DFT results

CsMgAgS2 (Cmme), -1.5% biaxial strain in the (010) plane
functional: PET-OMAD-S+D3(BJ) (machine-learned potential)
lowest Γ-point phonon frequency excluding acoustic modes (imaginary reported as negative): 23.54 cm-1

AgSbF6 (R-3), at 6 GPa
functional: HSE
computed band gap Eg: 3.9 eV

Pd, under biaxial strain of +1.5% in the (111) plane
functional: MEAM (force field)
total energy per atom referenced to zero strain: 5.352 meV atom⁻¹
mean in-plane normal stress in the tension-positive convention: 3.688 GPa

CdO (F-43m, #216)
functional: GGA-PBEsol
remark: without LO-TO splitting
ω_max(Γ): 337 cm-1
lab value: CdO (rocksalt, Fm-3m): highest zone-centre phonon 262 cm⁻¹ (infrared measurements)

chalcopyrite ZnSnAs2 (I-42d, #122)
functional: HSE12s
computed minimum direct energy gap: 0.845 eV
lab value: band gap 0.73 eV (chalcopyrite, at Γ)

HfPd2Au (Fmmm)
functional: HSE
cell volume per atom: 17 A^3/atom

CuAl3As2Se2 (P-4m2, #115)
functional: MACE-MPA-0 (machine-learned potential)
formation energy per atom: -0.5 eV/atom

NiAs-type SnCu (P63/mmc, #194), under biaxial strain of +1% in the (0001) plane
functional: r²SCAN
remark: without LO-TO splitting
ω_max(Γ): 233 cm-1

VB3 (C2/m, #12)
functional: PET-OMat-S (machine-learned potential)
G_VRH: 231.7 GPa
Hill-averaged Young's modulus: 534.6 GPa
Poisson's ratio (Voigt–Reuss–Hill average): 0.153
vL (polycrystal): 11.29 km/s
vt (polycrystal): 7.226 km/s
Debye temperature ΘD from the average sound velocity: 1192 K

Ta5Al (Cmmm, #65)
functional: SevenNet-l3i5 (machine-learned potential)
remark: doubtful: it relaxed to a cell whose proportions differ from the given one's by over 8%
formation energy per atom: -0.1 eV/atom

VPt (P4/mmm, #123)
functional: r²SCAN
N(E) within ~0.2 eV of EF: 0.622 states/eV per atom
⟨vF⟩: 4.915 10⁵ m/s

Zn2BiSbO6 (R-3, #148)
functional: r²SCAN+D3(BJ)
electron effective mass m*: 0.35 m_e

InAgZn (P-6m2, #187)
functional: LAK
N(E) within ~0.2 eV of EF: 0.284 states/eV per atom
⟨vF⟩: 11.66 10⁵ m/s

BaSrZn2SiSn (P3m1)
functional: GGA-PBEsol
formation energy per atom: -0.5 eV/atom

MgGa2Se4 (R-3m, #166)
functional: PET-OMAD-S+D3(BJ) (machine-learned potential)
bulk elastic modulus: 44 GPa

BaNb2O6 (C2/m, #12), ε_[001] = -0.8%, uniaxial
functional: optB88-vdW
computed band gap Eg: 3.3 eV
lab value: unstrained BaNb2O6 (C2221): band gap 3.77 eV (powder, diffuse reflectance)